Simulation summary

With r²SCAN, we obtain for YBeC [P-6m2] a volumetric mass density of 4.92 g/cm³, a cohesive energy of 5.51 eV per atom and a Fermi-level density of states of 0.37 per eV per atom.
With r2SCANh, we obtain for the sodium lithium titanium oxide NaLi3TiO4 [#23] a net magnetic moment μ of 0.00 μB per atom.
Calculations on FeSr2SbO6 [#225] with r2SCAN+rVV10 yield a heat of formation of -2.45 eV per atom.
Calculations on the calcium aluminum silicide CaAl2Si2 [#164] with r2SCAN+rVV10 yield a volume per atom of 20.9 Å³ per atom. When CaAl2Si2 (P-3m1) is measured, the volume is 21.11 Å³/atom (diffraction).
With r2SCAN+rVV10, we obtain for the lead aluminum osmium oxide Pb2AlOsO6 [#225] a volume per atom of 11.7 Å³ per atom.
Calculations on MnO [I4cm] with r2SCAN+U yield a heat of formation of -1.88 eV per atom. In the lab, MnO (cubic, Fm-3m) shows a formation enthalpy of -385 kJ/mol, or -2 eV/atom (298 K).
Calculations on the thallium silver aluminum sulfide TlAg2AlS4 [#82] with r2SCAN+rVV10 yield a heat of formation of -0.55 eV per atom.
Calculations on the cesium lithium thallium fluoride Cs2LiTlF6 [#225] with r²SCAN yield a calculated bandgap of 4.20 eV.
Calculations on ScOBr [#59] with PBE yield a net magnetic moment μ of 0.00 μB per atom.
With r²SCAN, we obtain for RbScC2O6 [#148] a net magnetic moment μ of 0.00 μB per atom.
With r2SCAN+rVV10, we obtain for UO3 [Cmmm] a net magnetic moment μ of 0.00 μB per atom.
Calculations on the thallium iron chloride TlFeCl4 [#146] with r2SCAN+U+rVV10 yield a heat of formation of -1.07 eV per atom.